DFT results

AlB2-type TiB2; r2SCAN meta-GGA; volume: 8.5 Å^3/atom; vs experiment: volume 8.59 Å³/atom (diffraction)